DFT results

With AFQMC on the volume (with the RPA's size correction and r²SCAN's curve), we obtain for chalcopyrite magnesium germanium diphosphide an AFQMC atomic volume of 21.84 Å³/atom and an auxiliary-field QMC bulk modulus B of 74 GPa.
Calculations on K₂LiFe₃P₄ (Ibam) with r²SCAN+rVV10 yield a maximum on-site magnetic moment of 2.92 μ_B and a magnetisation μ0M of 0.00 T.
With r²SCAN+U, we obtain for Rb2NaMn3F12 (P-1) a theoretical min. direct gap of 1.95 eV.
Calculations on PbSeO₃ (lead(II) selenite) (Ama2) with PBE yield a calculated density of 6.57 g/cc, a decomposition energy (negative if stable) of 22 meV/atom and a cohesive energy (E_coh) of 4.00 eV per atom. In experiments on PbSeO3 (monoclinic, P21/m), the density is 7 g/cm³ (298 K).
Calculations on RhNbO₄ (C2/m) (non-spin-polarized) with r2SCAN yield a calculated density of 6.40 g/cc and a cohesive energy (E_coh) of 5.90 eV per atom.
With r2SCAN, we obtain for TlSrF₃ (R3̄m) a calculated density of 5.87 g/cc and a cohesive energy (E_coh) of 4.58 eV per atom.
Calculations on Sc2Ni2GeTe (P-4m2) with r2SCAN yield a volume of 17.6 Å³/atom.
With PBE0, we obtain for pyrochlore Lu2V2O7 (Fd-3m) a volume of 11.0 Å³/atom.
Calculations on CsSnF₃ (cesium trifluorostannate) (P2₁3) with r²SCAN+rVV10 yield a theoretical bandgap energy of 4.70 eV.
With r2SCAN, we obtain for GdThAsO2 (Cmce) a calculated density of 8.89 g/cc and a cohesive energy (E_coh) of 6.81 eV per atom.
With r²SCAN+U, we obtain for MgFeO₂ (I4₁/amd) a calculated density of 4.72 g/cc and a decomposition energy (negative if stable) of 18 meV/atom.
With r2SCAN, we obtain for V₄O₂NH (Pm) a volume of 9.2 Å³/atom.
With r²SCAN+D4, we obtain for ClF·HF (P2₁) an enthalpy of formation of -1.01 eV per atom.
Calculations on Fe2GaMoO6 (R3) with r²SCAN+U yield a maximum on-site magnetic moment of 3.94 μ_B, a magnetisation μ0M of 0.77 T and an energy gain of the FM state over the most stable alternative spin configuration of -190.8 meV per magnetic atom.
With HSE06+D3, we obtain for VTcCl₆ (C2) a volume of 21.8 Å³/atom.
With r²SCAN+rVV10, we obtain for TaNbSe (P4/nmm) a volume of 18.8 Å³/atom.
Calculations on NaBiCd₂F₈ (I4/mmm) with r2SCAN yield a net spin moment of 0.00 Bohr magnetons per atom.
Calculations on LiNbO3-type lithium metatantalate with HSE06 yield a theoretical bandgap energy of 5.43 eV. In the lab, it shows a band gap of 4.53 eV (powder, diffuse reflectance).
Calculations on Na₂Co₂Al₂O₇ (P3̄1m) with r2SCAN yield a volume of 10.2 Å³/atom.
Calculations on chalcostibite CuSbS2 (Pnma) with HSE06 yield a theoretical min. direct gap of 1.72 eV, a theoretical fundamental gap including spin–orbit effects of 1.65 eV, a calculated density of 4.92 g/cc and a decomposition energy (negative if stable) of -22 meV/atom. In the lab, it shows a smallest direct gap of 1.6 eV (300 K, optical absorption), an optical gap of 1.5 eV (surface oxidised to antimony oxide, optical measurements) and a density of 5.01 g/cm³ (chalcostibite, calculated from X-ray cell).
With r2SCAN, we obtain for NaCu₆As₂Se (Cm) an enthalpy of formation of -0.15 eV per atom.
With r2SCAN, we obtain for low-cristobalite AlPO4 (C2221) a bulk modulus B of 12 GPa. Experimentally, AlPO4 (berlinite, P3121) has a bulk modulus of 29.3 GPa (298 K, adiabatic, constant electric field).
Calculations on K₄Ta₃O₈(OH)₂ (Amm2) with r2SCAN yield an enthalpy of formation of -2.49 eV per atom.
With r2SCAN, we obtain for Co₂Ge (dicobalt germanide) (Pnma) a theoretical bandgap energy of 0.00 eV. Measurements on Co2Ge (hexagonal, P63/mmc) find a band gap of 0 eV (metallic, no gap).
With r2SCAN, we obtain for Pb2MgOsO6 (I4/m) a theoretical bandgap energy of 0.00 eV.
Calculations on Na₃PS₄ (sodium tetrathiophosphate) (P4̄3m) with r²SCAN+rVV10 yield a volume of 38.5 Å³/atom. In the lab, Na3PS4 (P-421c) shows a volume of 21.44 Å³/atom (300 K, diffraction).
Calculations on GdIr₄B₅ (P4̄) with r2SCAN yield an enthalpy of formation of -0.45 eV per atom.
With r2SCAN, we obtain for OsO₃ (osmium(VI) oxide) (Pm3̄m) an enthalpy of formation of -1.05 eV per atom.
With HSE06, we obtain for LiVO₂ (I4₁/a) a volume of 8.9 Å³/atom.
With r2SCAN, we obtain for LaFeSb3 (Pbcm) a theoretical bandgap energy of 0.00 eV.
Calculations on Ta3Rh2IrSn3 (Imm2) with r2SCAN yield a calculated density of 12.23 g/cc, a decomposition energy (negative if stable) of 0 meV/atom and a cohesive energy (E_coh) of 6.30 eV per atom.
Calculations on Na₂PtBi (F4̄3m) with HSE06 yield an enthalpy of formation of -0.30 eV per atom.